[r²SCAN] (210) cubic Ba8Ca3HgSe4O24 surface (Pm-3m): surface energy γ = 1.02 J/m2
[DD-r2SCANH with spin-orbit coupling] bismuthinite (Bi2S3) (Pnma): Eg^dir − Eg (DD-r2SCANH) = 0.04 eV
[r2SCAN+U] Cu2Ta4O11 (C2/c), (10-1) surface: surface energy γ = 1.24 J/m2
[a learned potential, harmonic, on a structure that the potential relaxed and DFT didn't] monoclinic CuNb7S16 (P2/c): minimum optical mode frequency at Γ from a machine-learning force field (MLFF, imaginary modes negative) = 41 cm⁻¹, highest zone-centre mode wavenumber from an ML force field neglecting LO/TO splitting = 410 cm⁻¹, lowest vibrational wavenumber among modes that double the unit cell (machine-learned force field, negative when imaginary) = 26 cm⁻¹, largest imaginary phonon frequency from a machine-learning potential (given as negative, 0 if none) = 0 cm⁻¹, phonon ω_max (MLIP) = 410 cm⁻¹, average phonon frequency from a machine-learning interatomic potential = 248 cm⁻¹
[r²SCAN] trigonal Hf2CSb2 (P-3m1): density ρ = 9.50 g/cm^3, decomposition energy (negative if stable) = 50 meV/atom, cohesive energy per atom = 5.75 eV per atom, D(EF) = 0.26 per eV per atom
[HSE06] K2MgO2 (Ibam): calculated band gap Eg = 4.19 eV
[r²SCAN] trigonal Li18CaMg2Hf6Zr6N24 (P-3m1), neutral V_N: change in total supercell magnetisation on introducing a vacancy = 0.00 μ_B
[HSE06] tetragonal Hf7Pd8Sn4Sb4 (I-4m2): calculated band gap Eg = 0.78 eV
[r²SCAN] (110) tetragonal Fe2CoRhPd surface (I4mm): work function = 4.73 eV
[r2SCAN+U] rhombohedral Ca2MgWO6 (R3): mean atomic volume = 11.7 Å³/atom [experiment: Ca2MgWO6 (P21/c): volume 11.60 Å³/atom (293 K, diffraction)]
[r2SCAN+rVV10] monoclinic Ag3BiSe4 (C2/m): mean atomic volume = 22.7 Å³/atom
[r²SCAN] tetragonal CsSc3Rh2Sn (I4/mmm): heat of formation = -0.72 eV per atom
[r²SCAN] monoclinic Na2Lu4Si8PN17 (Cm): density ρ = 5.51 g/cm^3, decomposition energy (negative if stable) = 30 meV/atom, cohesive energy per atom = 5.82 eV per atom
[r²SCAN] (001) tetragonal ThSi surface (I41/amd), slab: large: hydrogen adsorption energy calculated with the r²SCAN functional = -0.74 eV, nitrogen adsorption energy calculated with the r²SCAN functional = -2.02 eV, hydrogen adsorption energy minus nitrogen adsorption energy with the r2SCAN meta-GGA functional = 1.28 eV
[r²SCAN] (001) tetragonal LaZrAs surface (P4/nmm): surface energy γ = 0.68 J/m2
[r²SCAN] rhombohedral Hf3Pt4 (R-3): bulk elastic modulus = 203 GPa
[r²SCAN] rhombohedral NaSbS2 (R3): mean atomic volume = 27.8 Å³/atom [experiment: NaSbS2 (P-1): volume 23.95 Å³/atom (diffraction)]
[r²SCAN] orthorhombic YZrNi2 (Amm2): heat of formation = -0.36 eV per atom
[PBEsol] monoclinic SmIr3B (Cm): density ρ = 16.21 g/cm^3, decomposition energy (negative if stable) = 23 meV/atom, D(EF) = 0.52 per eV per atom
[r²SCAN] cubic BeGa2O4 (Fd-3m): shear modulus G = 126 GPa, Young's modulus E = 314 GPa
[r2SCAN+rVV10] orthorhombic Zn2Al3Sb3Te2 (Cmc21): shear modulus G = 28 GPa, Young's modulus E = 73 GPa
[r2SCAN, without spin-orbit coupling, at 300 K] triclinic Nd2Ge3O9 (P-1): conduction-band density of states effective mass = 0.44 m0, valence-band DOS effective mass = 3.71 m0
[r²SCAN] (11-2) monoclinic Ni21B20 surface (C2/m), non-spin-polarized: surface energy γ = 1.59 J/m2
[r2SCAN+rVV10] (311) cubic RbBaPdTaO6 surface (F-43m) (remark: may be polar): surface energy γ = 1.43 J/m2